Ga2AlN3 (space group P-3m1) | WC | calculated E_g 1.28 eV [measured: Ga2AlN3 (alloy, P63mc): band gap 4.09 eV (film, photoluminescence peak)]